Relaxed structures from a DFT study of Ge on P's site in GaP (F-43m)

They can include metastable forms and reference structures, such as a clean host or a free molecule. Learned potentials proposed many of the starting structures, and made any amorphous part.

A periodic cell (Ga27GeP26, net moment 1 μB), relaxed in DD-RSH-CAM:
54
Lattice="-8.178 0 8.178 0 8.178 8.178 -8.178 8.178 0" pbc="T T T"
Ga -8.177 5.452 2.726
Ga -5.422 8.153 2.757
P -4.089 4.082 4.085
P -6.81 6.794 4.1
P -9.527 9.531 4.079
Ga -5.448 5.459 5.448
Ga -2.724 2.74 5.45
Ga -10.901 5.448 5.452
Ga -8.162 8.175 5.451
P -6.826 4.11 6.793
P -9.544 6.822 6.809
P -4.085 6.812 6.812
P -12.274 9.53 6.825
P -6.809 9.541 6.816
P -9.536 12.259 6.817
Ga -0.025 8.152 8.144
Ga -5.434 2.823 8.159
Ga -13.626 5.452 8.176
Ga -8.179 5.468 8.173
Ga -2.721 5.459 8.173
Ga -10.902 8.175 8.19
Ga -5.447 8.177 8.175
Ga -8.172 10.902 8.181
P -9.557 4.109 9.527
P -12.254 6.796 9.544
P -6.812 6.818 9.541
Ge -14.991 9.499 9.54
P -9.537 9.541 9.543
P -4.087 9.541 9.538
P -6.812 12.267 9.54
P -9.55 14.972 9.537
P -12.244 12.287 9.556
Ga -8.189 2.823 10.921
Ga -10.905 5.459 10.905
Ga -5.444 5.471 10.909
Ga -8.178 8.178 10.905
Ga -2.722 8.176 10.89
Ga -10.903 10.898 10.912
Ga -5.454 10.902 10.899
P -9.541 6.812 12.267
P -12.251 9.53 12.28
P -6.815 9.54 12.265
P -14.974 12.288 12.288
P -9.538 12.264 12.268
P -12.256 15.001 12.274
Ga -8.18 5.459 13.631
Ga -10.902 8.186 13.628
Ga -5.462 8.175 13.629
Ga -13.618 10.898 13.628
Ga -8.184 10.897 13.631
P -9.552 9.529 14.978
P -12.262 12.264 14.993
P -14.993 14.97 14.979
Ga -10.898 10.897 16.347

A periodic cell (Ga27GeP26, charge -1), relaxed in DD-RSH-CAM:
54
Lattice="-8.178 0 8.178 0 8.178 8.178 -8.178 8.178 0" pbc="T T T"
Ga -5.448 2.731 2.727
Ga -0.012 2.735 2.74
Ga -8.18 5.462 2.729
Ga -10.895 8.175 2.728
Ga -5.448 8.174 2.726
P -4.086 4.096 4.089
P -6.806 6.809 4.097
P -9.554 9.547 4.104
Ga -5.46 5.459 5.449
Ga -8.178 8.176 5.443
Ga -8.174 2.727 5.466
Ga -2.724 2.726 5.45
Ga -10.9 5.447 5.452
Ga -13.624 8.176 5.458
P -6.798 4.1 6.804
P -9.534 6.81 6.818
P -4.084 6.818 6.81
P -12.249 9.547 6.798
P -6.814 9.541 6.812
P -9.54 12.274 6.813
Ga -10.887 2.726 8.178
Ga -5.433 2.736 8.164
Ga -8.173 5.438 8.179
Ga -13.624 5.462 8.173
Ga -10.908 8.176 8.174
Ga -5.447 8.179 8.175
Ga -8.178 10.91 8.175
Ga -10.9 13.638 8.185
Ga -8.179 16.349 8.175
P -12.255 6.808 9.546
P -6.812 6.814 9.54
P -9.539 9.542 9.539
P -4.084 9.541 9.543
Ge -14.992 9.559 9.538
P -12.252 12.281 9.529
P -6.813 12.272 9.541
P -9.549 14.984 9.535
P -9.549 4.101 9.553
Ga -10.904 5.459 10.893
Ga -8.177 8.179 10.905
Ga -10.914 10.905 10.903
Ga -13.629 13.618 10.902
P -9.542 6.818 12.269
P -12.259 9.531 12.271
P -6.81 9.542 12.269
P -15.001 12.28 12.278
P -9.536 12.259 12.267
P -12.266 14.987 12.265
Ga -10.902 8.197 13.629
Ga -13.628 10.905 13.616
Ga -16.345 13.637 13.63
P -9.543 9.53 14.987
P -12.264 12.26 14.993
P -14.996 14.985 14.982

A periodic cell (Ga27GeP26, charge +1, net moment 2 μB), relaxed in DD-RSH-CAM with forces of up to 0.13 eV/Å left:
54
Lattice="-8.178 0 8.178 0 8.178 8.178 -8.178 8.178 0" pbc="T T T"
Ga -5.452 5.459 0.012
Ga -8.161 5.459 2.724
Ga -2.729 5.458 2.735
Ga -0.093 2.806 2.799
Ga -5.365 8.165 2.816
P -4.09 4.083 4.085
P -6.809 6.809 4.103
P -9.555 9.502 4.108
Ga -5.44 5.456 5.448
Ga -2.724 2.753 5.45
Ga -10.9 5.452 5.452
Ga -0.01 5.458 5.453
Ga -8.162 8.171 5.473
Ga -2.724 8.16 5.451
Ga -5.441 10.899 5.474
P -6.834 4.097 6.792
P -9.539 6.807 6.814
P -4.091 6.81 6.821
P -12.245 9.503 6.797
P -6.81 9.54 6.824
P -9.531 12.26 6.821
Ga -5.38 2.805 8.078
Ga -8.174 5.463 8.179
Ga -2.72 5.459 8.163
Ga -10.881 8.173 8.191
Ga -5.452 8.178 8.18
Ga -8.167 10.903 8.185
Ga -2.751 10.905 8.171
P -9.559 4.096 9.518
P -12.252 6.811 9.542
P -6.813 6.814 9.54
P -9.529 9.541 9.542
P -4.095 9.541 9.539
P -6.811 12.268 9.541
Ge -14.973 9.494 9.559
P -12.252 12.262 9.561
P -9.541 14.994 9.55
Ga -5.455 5.461 10.898
Ga -8.173 8.179 10.9
Ga -2.748 8.176 10.895
Ga -10.878 10.899 10.912
Ga -5.454 10.904 10.898
P -9.532 6.81 12.261
P -6.814 9.541 12.257
P -12.224 9.556 12.306
P -14.97 12.263 12.28
P -9.535 12.283 12.26
P -12.264 14.98 12.265
Ga -5.457 8.175 13.603
Ga -8.181 10.905 13.602
P -9.58 9.565 14.95
P -12.27 12.283 14.995
P -14.981 14.992 14.986
Ga -8.269 8.175 16.254

A periodic cell (Ga27GeP26, charge +1), relaxed in DD-RSH-CAM:
54
Lattice="-8.178 0 8.178 0 8.178 8.178 -8.178 8.178 0" pbc="T T T"
Ga -8.176 5.451 2.725
Ga -2.73 5.456 2.736
Ga -5.404 8.15 2.779
P -4.091 4.065 4.084
P -6.804 6.783 4.102
P -9.499 9.514 4.051
Ga -2.724 2.742 5.45
Ga -5.438 5.456 5.447
Ga -10.901 5.457 5.451
Ga -0.011 5.454 5.454
Ga -8.144 8.177 5.455
Ga -5.438 10.894 5.46
P -6.844 4.113 6.792
P -9.553 6.842 6.8
P -4.086 6.802 6.814
P -6.804 9.538 6.822
P -9.535 12.24 6.819
P -12.303 9.513 6.852
Ga -5.426 2.892 8.149
Ga -0.04 8.149 8.123
Ga -13.627 5.451 8.176
Ga -8.189 5.492 8.165
Ga -2.719 5.455 8.165
Ga -10.9 8.177 8.21
Ga -5.447 8.173 8.177
Ga -8.165 10.898 8.188
Ga -2.727 10.893 8.166
P -9.557 4.112 9.511
P -12.254 6.786 9.549
P -6.812 6.811 9.54
Ge -14.99 9.451 9.544
P -9.532 9.538 9.548
P -4.092 9.54 9.532
P -6.812 12.268 9.541
P -9.551 14.96 9.531
P -12.246 12.288 9.573
Ga -8.194 2.892 10.93
Ga -5.436 5.495 10.916
Ga -8.177 8.172 10.905
Ga -2.723 8.179 10.869
Ga -10.895 10.892 10.914
Ga -5.459 10.899 10.893
P -9.54 6.802 12.266
P -12.245 9.532 12.287
P -6.821 9.539 12.26
P -14.957 12.291 12.289
P -9.543 12.265 12.27
P -12.247 15.022 12.281
Ga -10.903 8.18 13.628
Ga -5.482 8.177 13.625
Ga -8.188 10.893 13.622
P -9.558 9.528 14.971
P -12.257 12.264 14.989
P -14.999 14.957 14.975
